Computed values

PbSb2O6-type SrSb2O6 [P-31m], +1.5% biaxial strain in the (0001) plane
functional: PBE
calculated lowest direct band-gap energy E_dir: 2.807 eV

YSc2InN4 [P2/m, No. 10], biaxial ε∥ = +1.2%, (001) plane
functional: HSE06
calculated lowest direct band-gap energy E_dir: 1.859 eV

monoclinic ZrO2 [P21/c], at 7.5 GPa
functional: GW (G0W0@PBEsol)
calculated lowest direct band-gap energy E_dir: 5.697 eV
measured: ZrO2 (monoclinic, P21/c) at ambient pressure: smallest direct gap = 5.3 eV (electron energy loss spectroscopy)

GeSbSe [Pnna, No. 52]
functional: HSE06@PBE
calculated lowest direct band-gap energy E_dir: 1.334 eV

LaAlInN3 [P3m1, No. 156]
functional: r2SCAN
calculated lowest direct band-gap energy E_dir: 0.985 eV

GaAl2N3 [P-3m1, No. 164], biaxial ε∥ = +3.6%, (10-10) plane
functional: LDA
calculated lowest direct band-gap energy E_dir: 3.227 eV
measured: GaAl2N3 (alloy, P63mc): band gap = 4.87 eV (film, optical transmittance and reflectance)

FeSi-type ruthenium monosilicide [P213, No. 198], ε_[001] = -0.75%, uniaxial
functional: PBE
calculated lowest direct band-gap energy E_dir: 0.307 eV
measured: unstrained RuSi (P213): band gap = 0.31 eV (activated resistivity)

Ag3NbS4 [P-43m, No. 215]
functional: PBE
calculated lowest direct band-gap energy E_dir: 1.948 eV